First-principles data

## PdNiAg₂ (Pmmm, #47), +1.6% equibiaxial strain in (010)
GGA-PBEsol results
net spin moment: 0.1 μ_B/atom

## Ta₄OsFe₂Ir (R3̄m, #166)
PW91 results
net spin moment: 0.4 μ_B/atom

## Hf₃V₂Se₁₀ (P3̄m1, #164)
LDA results
net spin moment: 0.1 μ_B/atom

## TlMnNiF₆ (Imma, #74)
PBE+U results
net spin moment: 0.2 μ_B/atom

## K₂Ti₂MnO₇ (P2₁2₁2, #18)
r²SCAN results
net spin moment: 0.2 μ_B/atom

## Mg₄MnNi₃O₈ (R3̄m, #166)
PBE+U results
net spin moment: 0.7 μ_B/atom

## SbVSe₄ (P6̄m2, #187)
optB88-vdW results
net spin moment: 0.2 μ_B/atom

## Ba₂TaRuO₆ (P4/mmm, #123), uniaxially strained by -1% along [100]
r²SCAN results
net spin moment: 0.1 μ_B/atom

## tetrataenite (FeNi), +2% equibiaxial strain in (001)
PW91 results
net spin moment: 1.6 μ_B/atom
lab value: unstrained Fe0.5Ni0.5 (alloy, Fm-3m): saturation moment per atom = 1.69 μB (experimental value quoted from Swartzendruber et al.)

## TiVO4 (Cmmm), +0.5% biaxial strain in the (010) plane
PBEsol+U results
net spin moment: 0.2 μ_B/atom

## rhombohedral lanthanum ferrite
PBE+U results
net spin moment: 0.0 μ_B/atom
lab value: LaFeO3 (orthorhombic perovskite, Pnma): saturation moment per atom = 0.0088 μB (single crystal, in a saturating field, weak ferromagnetic moment of canted antiferromagnet, bulk)

## Hf₂TaTiO₈ (Pmm2, #25)
r²SCAN results
net spin moment: 0.1 μ_B/atom